Compound & Symmetry & System & measured & Method & Calculated band gap [eV] \\
\hline
Zn2HgS3 & P21 & (110) facet, 11.4 Å film & - & hybrid DFT (HSE06) & 2.60 \\
MoNb4 & I4/m & - & - & TASK & 0.00 \\
CsAu2P & Cmcm & (010) surface, 14.4 Å film & - & DFT (PBEsol) & 0.96 \\
CdCl2 & R-3m & sheet, 1 layer & bulk CdCl2 (R-3m): band gap = 6.4 eV (single crystal, near-normal-incidence reflectance) & rev-vdW-DF2 & 3.84 \\
Cu4Au5Ge & P4/mmm & - & - & hybrid DFT (HSE06) & 0.00 \\
MoRb2O2S2 & C2/c & (001) facet, 4.2 Å film & - & sX-LDA & 3.18 \\
ordered Ta1.5Nb0.5Mn & - & film with its surfaces parallel to the (110) planes, about 9 Å thick ({110} on the underlying cubic axes), with Ti for the outermost Mn & - & DFT (PBEsol) & 0.00 \\
NiPdCaP2 & I-4m2 & - & - & hybrid DFT (HSE06) & 0.00 \\
Cu6Ni5Rh & P2/m & (001) facet, 18.4 Å film & - & DFT (r2SCAN) & 0.00 \\
K2NaScF6 & I4/m & (100) surface, 8.9 Å film & - & HSE12s & 7.23 \\
Ag3TeSe2SF & Cm & - & - & WC & 0.75 \\
Ba3Sr & Cmcm & (001) surface, 10.3 Å film & - & DFT (PBEsol) & 0.00 \\